DFT results

Pb3SnSSe3 (space group Cm) | MACE-MPA-0 (machine-learned potential) | formation energy -0.53 eV/atom
C27H22N2O (space group P-1), at 1 GPa | non-SCC DFTB+LJ (tight binding) | computed band gap E_g 2.42 eV
RaO10 (space group P4/mmm) | rev-vdW-DF2 | atomic volume 18.4 A^3/atom
Y2Ni6AlTl3 (space group C2/m), +3% biaxial strain in the (100) plane, other dimensions held | DFT (r2SCAN) | average nearest-neighbor distance 2.566 Å | smallest first-neighbour distance of thallium 2.605 Å | d_max from Tl to its first coordination shell 2.985 Å
Sc5GaN6 (space group P4/mmm) | hybrid DFT (HSE06) | computed minimum direct band gap 1.099 eV
TaRu (space group P4/nmm) | SCAN+rVV10 | electronic density of states near the Fermi level (within about 0.2 eV) 0.740 states/eV per atom | mean carrier speed at the Fermi energy 3.763 10⁵ m/s
Sr3Al3Si2SbO14 (space group P321), +0.75% biaxial strain in the (0001) plane | MACE-MPA-0 (machine-learned potential) | E(ε) − E(0) 0.782 meV/atom | average in-plane stress (tensile positive) 1.258 GPa
ordered WReS2.5Te1.5 (space group P3m1), +1% biaxial strain in the (0001) plane | rev-vdW-DF2 | atomic volume 20.3 A^3/atom
Ta6MoW4Ir (space group Imm2) | mBEEF | electronic density of states near the Fermi level (within about 0.4 eV) 0.495 states/eV per atom
Ti4VSe8 (space group C2/m) | PET-OMat-S (machine-learned potential) | arithmetic mean of the Voigt and Reuss shear moduli 38.71 GPa | E_Hill 93.33 GPa | ν (Hill average) 0.206 | isotropic aggregate V_P 4.407 km s⁻¹ | transverse elastic wave velocity in the polycrystal 2.683 km s⁻¹ | Debye characteristic temperature from elastic data 321.0 K
FePt4Zn (space group P4/mmm), -3% biaxial strain in the (001) plane | hybrid DFT (HSE06) | electronic density of states near the Fermi level (within about 0.2 eV) 0.332 states/eV per atom | spin polarization near the Fermi level -17.75 % | largest local spin magnetic moment μ_spin 3.480 μB
ScMnGe (space group P-62m) | DFT (r2SCAN) | unit-cell edge length a 6.844 Å | c 3.881 Å | calculated density 5.460 g/cc | average nearest-neighbor distance 2.665 Å | shortest interatomic distance involving Mn 2.586 Å [measured: a = 6.677 Å]